How well do first-principles methods describe MnUO4 (Imma)?

Density
- calculated, r2SCAN+rVV10: 7.89 g/cm³
- calculated, PBE: 7.59 g/cm³
- calculated, r2SCAN+U+rVV10: 7.73 g/cm³
- calculated, r2SCAN+U: 7.59 g/cm³
- lab: 7.38 g/cm³ (directly measured, about 2% below X-ray density)
- lab: 7.57 g/cm³ (X-ray density)
- lab: 7.54 g/cm³ (X-ray density)

Volume
- calculated, r2SCAN+rVV10: 12.52 Å³/atom
- calculated, PBE: 13.02 Å³/atom
- calculated, r2SCAN+U: 13.02 Å³/atom
- calculated, r2SCAN+U+rVV10: 12.78 Å³/atom
- lab: 13.06 Å³/atom (diffraction)